Simulation summary

According to DFT-r2SCAN, the Li<sub>Au</sub> defect (site 2 of 3) in orthorhombic Pd<sub>2</sub>Au<sub>5</sub>Zn [No. 55] (5% Li) has a unit cell dimension a of 5.723 angstrom, a lattice parameter b of 11.45 angstrom, a cell parameter along the c axis of 3.964 angstrom, an average distance from the dopant site to its 12 nearest neighbors of 2.805 angstrom and a volumetric strain based on volume per atom of -0.852 %.
At the DFT-HSE06 level, K5AuP2 [P63/mmc] shows a unit cell dimension a of 5.674 angstrom and a cell parameter along the c axis of 18.76 angstrom. As measured, it has a = 5.636 Å (single crystal, single-crystal X-ray diffraction).
According to DFT-r2SCAN, the C<sub>S</sub> defect in trigonal niobium monosulfide [No. 164] (1 in 18) has a unit cell dimension a of 3.293 angstrom, a cell parameter along the c axis of 6.579 angstrom, an average distance from the dopant site to its 6 nearest neighbors of 2.315 angstrom and a volumetric strain based on volume per atom of -1.055 %.
At the DFT-r2SCAN level, Al substituting for Ge (4-fold site) in La2Ir4Ge3Si [C222] (1 in 9) shows a unit cell dimension a of 6.018 angstrom, a lattice parameter b of 6.008 angstrom, a cell parameter along the c axis of 10.21 angstrom, an average distance from the dopant site to its 4 nearest neighbors of 2.481 angstrom and a volumetric strain based on volume per atom of -0.094 %.
According to DFT-r2SCAN, Al substituting for Ti in Ti3Se4 [P63/m] (1 in 12) has a unit cell dimension a of 9.868 angstrom, a cell parameter along the c axis of 3.618 angstrom, an average distance from the dopant site to its 6 nearest neighbors of 2.576 angstrom and a volumetric strain based on volume per atom of 0.617 %.
According to DFT-r2SCAN, Ga substituting for In in ScPtIn2 [Cmcm] (1 in 16) has a unit cell dimension a of 4.285 angstrom, a lattice parameter b of 10.13 angstrom, a cell parameter along the c axis of 7.519 angstrom, an average distance from the dopant site to its 12 nearest neighbors of 3.015 angstrom and a volumetric strain based on volume per atom of -1.105 %.
According to DFT-r2SCAN, tetragonal Y<sub>7</sub>TaIr<sub>6</sub>Au<sub>2</sub> [No. 107] (close pair) has a unit cell dimension a of 6.856 angstrom, a cell parameter along the c axis of 27.72 angstrom and a minimum distance between the two tantalum atoms of 3.266 angstrom.
At the DFT-r2SCAN level, tetragonal Mg<sub>2</sub>NiGa<sub>8</sub> [No. 123] shows a unit cell dimension a of 4.129 angstrom and a cell parameter along the c axis of 10.83 angstrom.
According to r²SCAN+D3(BJ), monoclinic TaMo<sub>4</sub>S<sub>10</sub> [No. 8] has a unit cell dimension a of 12.22 angstrom, a lattice parameter b of 3.213 angstrom, a cell parameter along the c axis of 14.31 angstrom, a theoretical density of 5.445 g/cm3, a mean nearest-neighbor separation of 2.403 angstrom and a cell angle beta (conventional cell) of 106.2 degrees.
At the DFT-PBEsol level, a (101) film of Mg<sub>3</sub>Zr<sub>4</sub> (about 9 Å thick ({771} on the underlying cubic axes)) shows a unit cell dimension a of 3.040 angstrom, a lattice parameter b of 33.89 angstrom, a mean nearest-neighbor separation of 2.963 angstrom and a thickness excluding van der Waals radii of 8.139 angstrom.
According to DFT-PBEsol, triclinic LiC<sub>2</sub>HO<sub>2</sub> [No. 2] has a unit cell dimension a of 3.326 angstrom, a lattice parameter b of 4.921 angstrom, a cell parameter along the c axis of 7.455 angstrom, a theoretical density of 1.826 g/cm3, a mean nearest-neighbor separation of 1.325 angstrom and a minimum interatomic distance of 1.097 angstrom. When LiC2HO2 (P-1) is measured, a = 3.339, b = 4.93, c = 7.474 Å (120 K, X-ray diffraction, on the paper's own axes).
At the DFT-r2SCAN level, In substituting for Al (site 3 of 3) in Sc2GaAl3N6 [P4mm] (1 in 12) shows a unit cell dimension a of 3.038 angstrom, a cell parameter along the c axis of 12.74 angstrom, an average distance from the dopant site to its 6 nearest neighbors of 2.245 angstrom and a volumetric strain based on volume per atom of 1.824 %.